* PbSi4CGe4 (No. 44), ε_biax = +1% in the (001) plane: r2SCAN meta-GGA elastic strain energy 1.736 meV per atom, average in-plane stress (σxx + σyy)/2 (tensile > 0) 1.377 GPa
* Sn7Si5 (No. 5): DFT (PBE) (remark: doubtful: the gap is so narrow that the bands may be inverted) electron effective mass m* 0.16 mₑ
* CdZnTe2 (No. 115), ε_biax = +2.4% in the (110) plane: DFT (PBEsol) lattice strain Δd/d0 of the (110) planes -3.073 %
* Mo2RuCo (No. 123), at the lattice parameters of Ta2RuCo: optB86b-vdW net magnetic moment μ 0.54 μB/atom
* Sr2HfPbO6 (No. 225): SevenNet-0 (machine-learned potential) B0 134 GPa
* NaMgNdHg (No. 216), +2% [001] uniaxial strain: SevenNet-l3i5 (machine-learned potential) (remark: not the ground state) average volume per atom 27.1 Å³ per atom
* MgGeN2 (No. 160): PBE+D3(BJ) (remark: doubtful: it includes the strain energy of another functional's geometry) formation enthalpy -0.48 eV atom⁻¹
* zincblende CdSe (No. 216): PBE0 calculated bandgap energy 2.06 eV [experiment: band gap = 1.7 eV (sphalerite, 300 K, direct)]
* CsAgO (I4/mmm), +1% biaxial strain in the (001) plane: DFT (PBE) (remark: without LO-TO splitting) highest-frequency Γ mode without LO–TO splitting 459 1/cm
* Ag3Bi2SbS6 (No. 164), at 6 GPa: HSEsol calculated bandgap energy 0.52 eV
* Ga3PAs2 (No. 44): PET-OMAD-S (machine-learned potential) wavenumber of the lowest-lying optical phonon at the Brillouin zone centre (negative if imaginary) 71.57 1/cm
* Ti3Mo3Al2C4 (No. 164): PET-MAD-S 1.6 (machine-learned potential) (remark: without LO-TO splitting) highest-frequency Γ mode without LO–TO splitting 634 1/cm
* Zn2GaAl3O8 (No. 8), ε_biax = +0.75% in the (001) plane: MACE-MPA-0+D3(BJ) (machine-learned potential) average volume per atom 10.3 Å³ per atom
* HfZrCN (No. 10), -1% [001] uniaxial strain: rev-vdW-DF2 average volume per atom 12.2 Å³ per atom
* PbS2O5 (No. 14), ε_biax = +1% in the (001) plane: DFT (PBEsol) average volume per atom 14.9 Å³ per atom
* SnGeSi2O8 (No. 5), ε_biax = +2.4% in the (001) plane: DFT (PBEsol) lattice parameter along the a axis 7.308 angstrom, lattice constant b 7.293 angstrom, cell length c 7.210 angstrom, mass density 3.245 g cm⁻³, mean nearest-neighbour distance 1.667 angstrom, distance from germanium to the closest atom in its first coordination shell 1.741 angstrom
* RuGe (No. 221): SevenNet-l3i5 (machine-learned potential) average volume per atom 14.0 Å³ per atom
* ZrTaSiN (No. 160): r2SCAN meta-GGA density of electronic states g(E) within roughly 0.2 eV on either side of the Fermi level 0.230 states/eV per atom, average band velocity magnitude at EF 3.706 10⁵ m/s
* TiF2Br2 (Cmmm): PBE+D3(BJ) average volume per atom 24.5 Å³ per atom
* HfZr3WC5 (No. 160), -1.5% [11-20] uniaxial strain: DFT (PBEsol) density of electronic states g(E) within roughly 0.2 eV on either side of the Fermi level 0.232 states/eV per atom, elastic strain energy 3.836 meV per atom, tension-positive uniaxial stress -6.853 GPa
* AlGaNAs (P1): r²SCAN+rVV10 (remark: doubtful: it includes the strain energy of another functional's geometry) formation enthalpy -0.44 eV atom⁻¹
* MgZn5O6 (No. 156), at the lattice parameters of CdZn5O6: DFT (PBE) hole conductivity effective mass (directional harmonic mean) 0.537 mₑ
* Si3C2Ge (No. 25), ε_biax = -0.8% in the (010) plane: DFT (PBEsol) (remark: doubtful: the k-mesh, or the interpolation on it, may be too coarse) d_max from Ge to its first coordination shell 2.393 angstrom, lattice strain Δd/d0 of the (010) planes 0.506 %
* HfNbSi2O8 (P2): r2SCAN meta-GGA (remark: doubtful: the average over energy may be far from the value at the Fermi level itself, and can even change the other way) density of electronic states g(E) within roughly 0.4 eV on either side of the Fermi level 0.311 states/eV per atom
* Bi2IrAlO6 (No. 123): LAK density of electronic states g(E) within roughly 0.2 eV on either side of the Fermi level 0.169 states/eV per atom
* In5GaP6 (No. 156), -1.5% [0001] uniaxial strain: DFT (PBEsol) electron effective mass m* 0.08 mₑ
* SrGeMoO6 (No. 149): revPBE calculated Eg^dir 2.025 eV
* NiCoAl (No. 216), ε_biax = -0.75% in the (001) plane: DFT (PBEsol) density of electronic states g(E) within roughly 0.2 eV on either side of the Fermi level 1.565 states/eV per atom, average band velocity magnitude at EF 1.637 10⁵ m/s, spin polarization near the Fermi level -65.78 %, maximum local spin moment 0.699 μB
* ScBiSb2Te6, sheet, +1% biaxial strain in its plane: HSE06 hybrid DFT (remark: doubtful) ionisation energy 5.16 eV
* h-ScN: DFT (PBE) wavenumber of the lowest-lying optical phonon at the Brillouin zone centre (negative if imaginary) 226.3 1/cm
* Al3P2As (No. 156), ε_biax = +2.25% in the (10-10) plane: DFT-LDA calculated Eg^dir 1.934 eV
* trigonal Te (No. 152): RPBE+D3 elastic constant C44 31.52 GPa, Voigt-Reuss-Hill Poisson ratio ν_VRH 0.204, longitudinal wave speed cL in a polycrystal 2.667 km/s, isotropic aggregate VS 1.626 km/s, Debye temperature from elastic constants 165.2 K [experiment: C44 = 31.4 GPa (trigonal, adiabatic), Poisson's ratio = 0.33 (hexagonal), longitudinal speed of sound = 2610 m/s (hexagonal, 293 K), transverse speed of sound = 1.41 km/s (polycrystal, 98% dense, ultrasonic pulse-echo), Debye temperature = 153 K (low-temperature value)]